Simulation summary

As measured, SiO2 (quartz, P3121) has a mean surface energy of 0.78 J/m² (powder). The (0001) facet of α-quartz SiO$_2$ (film 7.3 angstroms in thickness) was studied in r2SCAN+D4 (remark: doubtful: it includes the strain energy of another functional's geometry), where its surface energy equals 2.66 J/m².

In experiments on Ca2N (R-3m), the work function is 3.5 eV (photoemission). The (10-11) facet of Ca$_2$N in R-3m, rhombohedral (film 9.1 angstroms in thickness) was studied in LDA (remark: doubtful), where its workfunction equals 2.55 eV.

Within SevenNet-0 (machine-learned potential), the (11-20) facet of InGaSb$_2$ in P3m1, trigonal (film 4.5 angstroms in thickness) is found to have a surface energy of 0.26 J/m².

Within PBE, a neutral vacant Ga site (site 2 of 2) in InGa$_2$AlO$_6$ in R3, rhombohedral (40-atom simulation cell, with respect to the elemental phases) (remark: doubtful: it includes the strain energy of another functional's geometry) is found to have a ΔE$_f$ of 8.94 eV.

Within PBE0@PBE, the (11-20) facet of GeSi$_3$ in P3m1, trigonal (hydrogen-terminated film, 7.8 Å thick) is found to have a calculated E$_{gap}$ of 2.97 eV.

Zn$_4$SO$_3$ in P-43m, cubic was studied in PBEsol+D3, where its Debye temperature from elastic constants equals 385.9 K.

Within r2SCAN, a neutral vacant Mg site (next to 2 Ge and 10 Mg) in Mg$_5$Ge in R32, rhombohedral (24-atom cell, Mg-rich growth conditions) (remark: doubtful: it includes the strain energy of another functional's geometry) is found to have a ΔE$_f$ of 0.60 eV.

Experiment gives SnS (Pnma) an electron affinity of 3.65 eV (single crystal, 300 K, XPS and IPES). Within PBE0@PBE, the (110) facet of alpha-SnS in Pnma, orthorhombic (film 7.6 angstroms in thickness) is found to have an E$_{vac}$ − E$_{CBM}$ of 3.65 eV.

Within PBEsol, the (11-20) facet of Ti$_2$CO in R-3m, rhombohedral (film 4.5 angstroms in thickness) is found to have a surface energy of 2.97 J/m².

HfTi2 in P-6m2 was studied in PBEsol, where its cell volume per atom equals 18.1 Å³ per atom.

The (001) facet of Ba$_2$CuO$_3$ in Immm, orthorhombic (film 19.4 angstroms in thickness) was studied in PBEsol+U (remark: doubtful: it includes the strain energy of another functional's geometry), where its surface energy equals 0.45 J/m².

A N atom occupying an O lattice site (next to 1 Si) in sillimanite (Al$_2$SiO$_5$) (1/20 substitution) was studied in PBEsol, where its substitutional energy equals 5.16 eV.

Within PBE, the (100) surface of HfO2 in P42/nmc (9.0 Å film) is found to have a mean distance to the closest neighbouring atom of 2.066 angstrom, a distance between the top and bottom atomic planes of the slab of 7.359 angstrom and a shortest interatomic contact of 2.012 angstrom.

Within PET-OMat-S+D3(BJ) (machine-learned potential), BiSbSeTe$_2$ in C2/m, monoclinic is found to have a bulk modulus of 35 GPa.

Within PBEsol+D3, the (100) facet of orthorhombic ZnGeN$_2$ in Pna2$_1$, orthorhombic (film 8.2 angstroms in thickness) is found to have an ionisation energy of 5.65 eV.

The (110) facet of Li$_2$RhGa in F-43m, cubic (film 4.2 angstroms in thickness) was studied in PBEsol, where its workfunction equals 3.45 eV.

Al$_3$NAs$_2$ in I-4m2, tetragonal was studied in PBE, where its unit cell dimension a equals 3.760 angstrom and its lattice parameter c equals 15.42 angstrom.

Within r2SCAN, In$_2$AlGaO$_6$ in R3, rhombohedral (remark: doubtful: it includes the strain energy of another functional's geometry) is found to have a formation energy from the elements of -2.18 eV atom⁻¹.

Within PBEsol, the (11-20) facet of Si$_2$GeSn in R3m, rhombohedral (hydrogen-terminated film, 6.1 Å thick) is found to have an ionisation energy of 4.72 eV.

Within LDA, ScSbSeTe$_2$ in R3m, rhombohedral is found to have a density of electronic states g(E) within roughly 0.4 eV on either side of the Fermi level of 0.068 states/eV per atom.

Within PW91, Ga$_2$Al$_4$AsP$_2$Sb$_3$ in Pm, monoclinic is found to have a calculated E$_{gap}$ of 0.40 eV.

Within HSE06@PBE, Ge2SeTe in P21/m is found to have a calculated smallest valence-to-conduction band gap at the same k-point of 0.494 eV.

Within PBE, CoAl in Pmmn is found to have a cell volume per atom of 12.2 Å³ per atom.

Within r2SCAN, a S atom occupying a Br lattice site in Cs$_2$ClBr in R-3m, rhombohedral (1/7 substitution) (remark: doubtful: it includes the strain energy of another functional's geometry) is found to have a substitutional energy of 3.33 eV.